hafnium oxysulfide (HfOS) [No. 129] / DFT (r2SCAN) / calculated band gap: 1.52 eV
dibismuth tetroxide (BiO2) [No. 15] / r²SCAN+D4 / calculated band gap: 1.03 eV; vs measured: band gap = 2.0 eV (powder)
LiY2CuTe4 [Pmc21] / hybrid DFT (HSE06) / calculated band gap: 1.66 eV
GdThN2 [No. 166] / DFT (r2SCAN) / calculated band gap: 0.00 eV
Mg2H(BH4)3 [No. 155] / hybrid DFT (HSE06) / calculated band gap: 6.91 eV
strontium bromoiodide (SrIBr) [No. 62] / vdW-DF3-opt2 / calculated band gap: 3.48 eV; vs measured: optical gap = 5.7 eV (78 K)
Pb2AlOsO6 [No. 148] / DFT (r2SCAN) / calculated band gap: 0.56 eV
Ba2CoO4 [No. 14] / PBE0 / calculated band gap: 3.90 eV